Calculated properties

SnPbGe₂ (space group P-4m2, #115) by RPBE → Voigt–Reuss–Hill shear modulus 21.60 GPa, Young's modulus E in the Hill approximation 54.02 GPa, second-order elastic constant C11 67.42 GPa, second-order elastic constant C12 15.16 GPa, second-order elastic constant C13 25.84 GPa, second-order elastic constant C33 56.57 GPa
ordered W₀.₅Mo₀.₅O₃ (space group P4/n, #85), (001) in-plane biaxial strain of -1.2% by PBEsol → atomic volume 13.2 Å^3/atom
ordered MoS₁.₅Se₀.₅ (space group P3m1, #156), uniaxial strain ε = -0.5% along [1-100] by HSE06@PBE → calculated VBM–CBM gap 1.17 eV [experiment: MoS1.5Se0.5 (alloy, P63/mmc): optical gap = 1.79 eV (1 layer, photoluminescence)]
ZnSiN₂ (space group P-6m2, #187) by r2SCAN (remark: doubtful: it includes the strain energy of another functional's geometry) → ΔEf 0.35 eV per atom
ordered Hf₀.₅Zr₀.₅O₂ (space group Pc, #7), (100) in-plane biaxial strain of -1.5% by PBE → atomic volume 11.6 Å^3/atom
Ni3S2 (space group R32), +3.6% biaxial strain in the (11-20) plane by PBE → atomic volume 14.0 Å^3/atom [experiment: unstrained Ni3S2 (R32): volume = 13.60 Å³/atom (diffraction)]
AlTaO₄ (space group I-4m2, #119) by HSE06 → calculated VBM–CBM gap 3.71 eV
ordered Ta₀.₅Nb₀.₅Ru (space group P4/mmm, #123), (100) in-plane biaxial strain of -3% by PBEsol → unit-cell parameter c 6.625 Å, crystal density 13.03 g/cm^3, average nearest-neighbor distance 2.683 Å, shortest Nb–neighbor distance in the first coordination shell 2.759 Å, distance from Nb to its farthest first-shell neighbor 3.125 Å, ε⊥ (normal to the (100) plane) 3.469 %
Hf₂Ti₂VN₅ (space group Imm2, #44) by MACE-MPA-0 (machine-learned potential) → atomic volume 10.4 Å^3/atom
In₂GaAlN₄ (space group P3m1, #156), under biaxial strain of +1.6% in the (0001) plane, other dimensions fixed by PBEsol → CBM effective mass 0.08 m₀
Ga3PAs2 (space group Cc), +1.5% biaxial strain in the (010) plane by PET-OMat-S+D3(BJ) (machine-learned potential) → atomic volume 22.5 Å^3/atom
cubic WO₃, under biaxial strain of +3% in the (001) plane, other dimensions fixed by PBEsol → total energy per atom referenced to zero strain 47.24 meV per atom, direction-averaged in-plane stress σip (positive for tension) 17.27 GPa
2H-AgNiO2 (space group P63/mmc) by PBEsol → net magnetization 0.17 μB/atom
CoAgZn₂ (space group P4/mmm, #123), under biaxial strain of +1% in the (001) plane, other dimensions fixed by PET-MAD-S 1.6 (machine-learned potential) → total energy per atom referenced to zero strain 2.120 meV per atom, direction-averaged in-plane stress σip (positive for tension) 2.470 GPa
Rb₄HCl₃ (space group P4/mmm, #123), (100) in-plane biaxial strain of -1.5% by PBEsol+D3 → calculated smallest direct gap 3.529 eV
VWSi4 (space group C2/m) by SevenNet-0 (machine-learned potential) → atomic volume 13.3 Å^3/atom
BaMgS₂ (space group R-3m, #166), fixed SrMgS₂ cell by PBE → average nearest-neighbor distance 2.741 Å, average nearest-neighbor distance at the 6-coordinate Ba site 3.029 Å
MnBi₂Te₄, 2D sheet by SCAN → CBM depth below vacuum 4.15 eV
Li2AgAl3O6 (space group C2/m), -2.4% biaxial strain in the (001) plane by PBE+D3(BJ) (remark: doubtful) → reciprocal of the direction-averaged inverse hole effective mass 4.116 m₀
NiSi (space group F-43m) by LAK → density of states within about 0.2 eV of the Fermi energy 0.478 states/eV per atom, mean Fermi speed 8.589 10⁵ m/s
ordered Ge₁.₅Si₁.₅N₄ (space group Pm, #6), under uniaxial strain of +1.5% in the [100] direction, other dimensions fixed by HSE06@PBE → calculated smallest direct gap 4.727 eV
AuCuSn₂ (space group P-3m1, #164), (10-10) in-plane biaxial strain of +3% by PBEsol → density of states within about 0.2 eV of the Fermi energy 0.338 states/eV per atom, mean Fermi speed 10.92 10⁵ m/s, total energy per atom referenced to zero strain 12.27 meV per atom, direction-averaged in-plane stress σip (positive for tension) 3.378 GPa
ordered ZnS₀.₈Te₀.₂ (space group I-4m2, #119) by LDA → calculated VBM–CBM gap 1.05 eV
CrP (space group Fm-3m, #225) by PBEsol (remark: doubtful) → density of states within about 0.2 eV of the Fermi energy 0.746 states/eV per atom, mean Fermi speed 4.066 10⁵ m/s